DFT results

Rb3NaAu2P2 [Pm] was studied in r2SCAN+rVV10, where its electron mass parallel to the b-axis equals 0.17 m_e, its effective mass of electrons at an angle of 3° to [10−1] equals 0.63 m_e and its effective mass of electrons at an angle of 2° to [101] equals 0.83 m_e.
Ba2Mg6AgAl [R-3m] was studied in r2SCAN, where its average atomic basin volume of barium from Bader analysis equals 35.0 Å³, its average atomic basin volume of magnesium from Bader analysis equals 15.2 Å³, its average atomic basin volume of silver from Bader analysis equals 65.4 Å³ and its average atomic basin volume of aluminum from Bader analysis equals 70.6 Å³.
Within r2SCAN shifted to the HSE06 gap, Na2Zn3(SeO3)4 [C2/c] is found to have a refractive index n (λ → ∞) of 1.79, a clamped-ion dielectric permittivity ε(∞) of 3.21, a n(589 nm) of 1.82, a birefringence Δn at long wavelengths of 0.090, a birefringence Δn at 589 nm of 0.096 and a Vd of 37.
Within r2SCAN, TiFeAs [P4/nmm] is found to have a largest local spin moment inside an integration sphere of 2.63 μB.
Within HSE06, Rb3Mn2Br2Cl5 [I4/mmm] is found to have a computed bandgap of 5.22 eV.
Within r2SCAN, In5Ga4Sn [Cm] is found to have a computed bandgap of 0.00 eV.
CsRbGeOSe2 [P-1] was studied in r2SCAN + spin-orbit coupling, where its spin splitting of the valence band equals 0.00 meV, its valence-band spin-splitting coefficient α equals 0.00 eV Å, its conduction-band spin splitting equals 0.00 meV and its conduction-band spin-splitting coefficient α equals 0.00 eV Å.
Within HSE06, Na3Tl3VCl8 [R-3m] is found to have a highest V on-site moment magnitude within atom-centered spheres of 2.54 μB.
Within r2SCAN, Hf2Cu4ZnAl [P-3m1] is found to have a magnitude of the Zn quadrupole coupling constant of 29.3 MHz, a highest pure quadrupole resonance frequency of zinc of 8.78 MHz, an Al-site Vzz of 2.35 ×10²¹ V/m², an asymmetry parameter of the electric field gradient at Al of 0.00, a magnitude of the Al quadrupole coupling constant of 8.32 MHz and a highest pure quadrupole resonance frequency of aluminum of 2.50 MHz.
Mn2RuRh9 [P4/mmm] was studied in r2SCAN, where its net spin moment equals 0.00 μB per atom.
Experiment gives YNiGa2 (Cmcm) a volume of 17.18 Å³/atom (diffraction). Within r2SCAN, YNiGa2 [Cmmm] is found to have an average volume per atom of 17.8 Å3/atom.
Sr2Ni3PtSb4 [P-4m2] was studied in r2SCAN, where its ε″ (interband, 3 eV) equals 8.2 and its ε″ (interband, 5 eV) equals 8.0.
Within r2SCAN, TbNiAl2 [Cmcm] is found to have a hyperbolic window width of 0.00 eV and an average imaginary part of the interband relative permittivity (800–2500 nm) of 26.
Within r2SCAN+rVV10, KHg2AlS4 [I222] is found to have an average volume per atom of 25.2 Å3/atom.
Within r2SCAN, Sc6TiIn5 [Cmmm] is found to have a partial DOS of Sc 3d states at EF per eV and Sc atom of 0.84, a partial DOS of Ti 3d states at EF per eV and Ti atom of 0.36, a partial DOS of In 5s states at EF per eV and In atom of 0.013 and a partial DOS of In 5p states at EF per eV and In atom of 0.17.
Pb6MoO6(BO3)2 [Cmcm] was studied in r2SCAN+rVV10, where its bulk-to-shear modulus ratio equals 2.88, its speed of longitudinal sound waves equals 2.92 km/s, its transverse sound velocity equals 1.42 km/s, its vm equals 1.60 km/s, its Debye temperature (ΘD) equals 189 K and its minimum lattice thermal conductivity κ_min equals 0.50 W/m·K.
Within HSE06, Zr2N [R-3m] is found to have a computed bandgap of 0.00 eV.
Within HSE06, LiMnOsO6 [C2] is found to have a computed Eg^dir of 1.56 eV.
La2Rh2Sn [P4/mbm] was studied in r2SCAN, where its distance between the nearest lanthanum and rhodium atoms equals 2.86 Å and its distance between the nearest rhodium and tin atoms equals 2.96 Å.
Within r2SCAN, Ba7H12F2 [P-6] is found to have an electron effective mass in the ab plane of 2.4 m_e and an electron mass parallel to the c-axis of 0.77 m_e.
CaPt2GaGe [P4/nmm] was studied in r2SCAN, where its computed bandgap equals 0.00 eV.
AcSnH [Cmcm] was studied in r2SCAN, where its magnitude of the H quadrupole coupling constant equals 0.0083 MHz and its highest pure quadrupole resonance frequency of hydrogen equals 0.0071 MHz.
KPdH2Cl8 [P-1] was studied in r2SCAN+rVV10, where its hole mass 9° off the a-axis equals 1.9 m_e, its hole effective mass mh* at 14° from the b* axis equals 7.6 m_e and its hole mass 6° off the ab-plane normal equals 29 m_e.
Li2MnFe(BO3)2 [Cc] was studied in r2SCAN+U, where its ΔEf equals -2.34 eV per atom.
ZrNbAl2 [P4/mmm] was studied in r2SCAN, where its ε″ (interband, 3 eV) equals 17 and its ε″ (interband, 5 eV) equals 9.7.
Within r2SCAN, SrSc4Pt5 [P4/mmm] is found to have a reflectance dip wavelength of 400 nm and a minimum reflectance of the dip of 21 %.
Within r2SCAN, ZrVGa [Pnma] is found to have a net spin moment of 0.00 μB per atom.
Sn4Sb2P [R-3m] was studied in r2SCAN+rVV10, where its real part of the dielectric function at 633 nm equals -29 and its dielectric loss factor ε″ at 633 nm wavelength equals 39.
Na2CuScF7 [Pnma] was studied in r2SCAN+U, where its distance between the nearest copper and fluorine atoms equals 1.88 Å, its distance between the nearest scandium and fluorine atoms equals 2.00 Å and its distance between the nearest sodium and fluorine atoms equals 2.26 Å.
Within r2SCAN, Sc5Mg2 [I4/mmm] is found to have a L* of 80, an a* coordinate in CIELAB color space of -3, a b* (CIELAB color) of 8 and a metric chroma C*ab of 8.
Cs2AgBr7 [I4/mmm] was studied in r2SCAN+rVV10, where its electron DOS mass mde equals 1.9 m_e, its effective density of states for electrons at room temperature equals 6.6e+19 cm⁻³, its energy separation to the next conduction band equals 0.00 eV, its mh* equals 0.11 m_e, its density of states effective mass of holes equals 0.22 m_e and its VB effective density of states at room temperature equals 2.6e+18 cm⁻³.
Within r2SCAN, LuPa2O6 [Immm] is found to have a bare intraband plasma frequency ħω_p of 1.35 eV, a smallest principal Drude plasma energy ħω_p of 0.91 eV, an energy of the lowest-lying plasmon of 1.31 eV, an above-plasmon transparency window width of 3.22 eV, a solar absorptivity of the opaque material of 83 % and a luminous transmittance of a 10 nm thick film of 94 %.